Within LDA, InN₃Y₂ (I4/mmm) (remark: doubtful) is found to have a CBM effective mass of 0.23 m0.

ordered In₀.₆Ga₀.₄Sb (R3m) (+0.75% (0001) biaxial strain) was studied in LDA, where its V/N equals 32 Å3/atom.

In₂N₅Sc₂Y (R3̄m) was studied in LDA, where its computed lowest direct bandgap equals 1.739 eV.

HfO₆Sr₂Ti (Amm2) (+2% (001) biaxial strain) was studied in PBE, where its cell length a equals 8.161 Å, its b lattice parameter equals 5.881 Å, its length of lattice vector c equals 5.737 Å, its volumetric mass density equals 6.002 g/cm3, its nearest-neighbor distance averaged over all atoms equals 2.099 Å and its shortest Sr nearest-neighbour distance equals 2.667 Å.

Within r2SCAN, Cd3SSe2 (I-4m2) is found to have a G_VRH of 15.93 GPa, a VRH-averaged elastic modulus E of 43.60 GPa, a second-order elastic constant C11 of 82.26 GPa, a second-order elastic constant C12 of 34.50 GPa and a second-order elastic constant C13 of 49.33 GPa.

BaPbZr2O6 (P4/mmm) was studied in PBE, where its heat of formation equals -2.8 eV atom⁻¹.

α-quartz BeF₂ (P3₁21) (+1.5% shear, axes [112̄0] and [0001]) was studied in PBE, where its E(ε) − E(0) equals 0.237 meV per atom and its σ_shear equals 0.412 GPa.

Within PBE+U, ordered TiTe₀.₂₅Se₀.₇₅ (P6̄m2) is found to have a V/N of 19 Å3/atom.

Within EAM (force field), Co (Fm-3m) (at 20 GPa) is found to have a V/N of 10 Å3/atom. In the lab, Co (Fm-3m) at ambient pressure shows a volume of 11.13 Å³/atom (291 K, diffraction).

K3NaTe2O8 (P-3m1) was studied in r2SCAN, where its volumetric mass density equals 3.580 g/cm3, its nearest-neighbor distance averaged over all atoms equals 2.034 Å, its cell length a equals 6.040 Å, its length of lattice vector c equals 7.686 Å and its mean distance d_avg of the 4 nearest atoms from the Te site equals 1.819 Å.

Within HSE06@PBE, HfZrO4 (C2/m) is found to have a computed lowest direct bandgap of 5.511 eV.

Within PBEsol, HfO₆Pb₂Sn (P4mm) is found to have a computed band gap Eg of 2.4 eV.